First-principles data

formula	space group	case	expt.	functional	remark	result
cobalt aluminum silicide Co₅AlSi₂	R3̄m	-	-	r2SCAN	-	density 7.31 g/cm³; energy above competing phases 9 meV/atom; cohesive energy 4.94 eV/atom; states at Fermi level 0.63 per eV per atom
hafnium niobium iron antimonide Hf₃Nb₂Fe₅Sb₅	Imm2	-	-	r2SCAN	the magnetic order is undecided	net magnetic moment 0.00 μB per atom
chromium orthovanadate	Cc	-	-	r2SCANh	-	net magnetic moment 0.50 μB per atom
Ag₃PtSbTe₄	Pca2₁	-	-	r2SCAN+rVV10	-	volume 25.7 Å³ per atom
yttrium cobalt silicide YCo₄Si₂	P4₂/mnm	(221) surface	-	r2SCAN	-	surface energy 1.84 J/m²
CaFeIn3O4	R-3m	-	-	r2SCAN	-	net magnetic moment 0.33 μB per atom
francium manganese chloride Fr₄MnCl₆	I4/mmm	(110) surface, without spin polarization	-	r2SCAN+U+rVV10	-	surface energy 0.22 J/m²
iron gallium sulfide Fe₄GaS₈	F4̄3m	-	-	r2SCAN	-	formation energy -0.47 eV per atom
barium rhodate	Pnma	-	-	PBEsol	-	shear modulus 34 GPa; Young's modulus 89 GPa
yttrium copper oxide Y₃CuO₅	C2/m	-	-	r2SCAN	-	density 4.87 g/cm³; energy above competing phases 108 meV/atom; cohesive energy 6.59 eV/atom
Pd7Te	Fm-3m	(331) surface	-	r2SCAN	-	surface energy 1.35 J/m²
perovskite BaZrS3	Pnma	-	band gap = 1.78 eV (powder, diffuse reflectance)	HSEsol	-	theoretical band gap 1.70 eV
intermetallic Co₈Ni₆Pd₃Cu₁₁	P4/mmm	-	-	r2SCAN	the magnetic order is undecided	net magnetic moment 0.66 μB per atom
intermetallic Ta₆ReAu (210) surface	Pm3̄	-	-	r2SCAN	-	surface energy 2.93 J/m²
lithium iron niobium oxide LiFe₂NbO₆	Pbcn	-	-	r2SCAN	-	formation energy -2.17 eV per atom
strontium iron aluminum oxide Sr₂FeAlO₅	Ima2	-	-	r2SCAN+U	-	bulk modulus 132 GPa
beta-tricalcium dinitride	-	-	-	DD-RSH-CAM	-	theoretical excess of the least direct gap over the band gap by DD-RSH-CAM 0.07 eV
Li3CoMnGaMo2O8	P2	-	-	r2SCAN+U	-	volume 9.8 Å³ per atom
CsTlO2	Fdd2	-	-	r2SCAN	-	net magnetic moment 0.00 μB per atom
intermetallic Nb₂V₅Cu₃	Amm2	-	-	r2SCAN	-	volume 13.9 Å³ per atom
Nb2V4CrMnSiB4	P4/mcc	-	-	r2SCAN	-	shear modulus 187 GPa; Young's modulus 444 GPa
Mn3Fe2Ir2Ga	P-4m2	-	-	r2SCAN with spin-orbit coupling, self-consistent	-	self-consistent anisotropy constant K in r2SCAN 8.17 MJ/m³; self-consistent anisotropy energy per magnetic atom in r2SCAN 1.094 meV
MoGeBi	C2/m	without spin polarization	-	r2SCAN+rVV10	-	volume 21.2 Å³ per atom
lanthanum yttrium copper oxide La₂YCuO₅	P2₁/m	-	-	r2SCAN	-	volume 16.0 Å³ per atom
lutetium tin oxide Lu₂SnO₄	I4/m	-	-	r2SCAN+rVV10	-	formation energy -3.09 eV per atom
BiCoGeO₅	P2₁/c	without spin polarization	-	r2SCAN+U+rVV10	-	density 7.13 g/cm³
scandium aluminum nitride Sc₃AlN₄	P3m1	-	-	r2SCAN	-	density 3.99 g/cm³; cohesive energy 6.26 eV/atom; states at Fermi level 0.171 per eV per atom
Au₂MoCO₆	P1̄	-	-	r2SCAN+rVV10	-	volume 14.9 Å³ per atom
LaF	P21/c	-	-	r2SCAN	-	formation energy -2.96 eV per atom
HfTi3O5	C2	-	-	r2SCAN+U	-	density 6.35 g/cm³; energy above competing phases 270 meV/atom; states at Fermi level 0.20 per eV per atom
scandium aluminum chromium nitride Sc₃AlCrN₅	Cm	-	-	r2SCAN	-	net magnetic moment 0.00 μB per atom
zinc manganese tungsten sulfide Zn₂MnWS₆	P3̄	-	-	r2SCAN+rVV10	the magnetic order is undecided	net magnetic moment 0.08 μB per atom